[HSE06@PBE] orthorhombic InGaAl4As6 (C222), +1.2% isotropic strain within the (001) plane: calculated smallest valence-to-conduction band gap at the same k-point = 1.780 eV
[GFN1-xTB (tight binding)] ordered MoSe1.5S0.5, 2D sheet (remark: without LO-TO splitting): maximum zone-center phonon frequency (no LO-TO splitting) = 356 1/cm
[HSE06@PBE] hexagonal ZnO (zinc monoxide) (P63/mmc): calculated electronic band gap = 2.36 eV [observed: ZnO (P63mc): band gap 3.35 eV (300 K)]
[DFT-r2SCAN] rutile-type rhodium(IV) oxide (remark: doubtful: it includes the strain energy of another functional's geometry): formation enthalpy = -1.00 eV per atom [observed: formation enthalpy -245 kJ/mol (extrapolated from measurements at 850 to 1,050 K, at 298 K, from a solid-state electrochemical cell's emf)]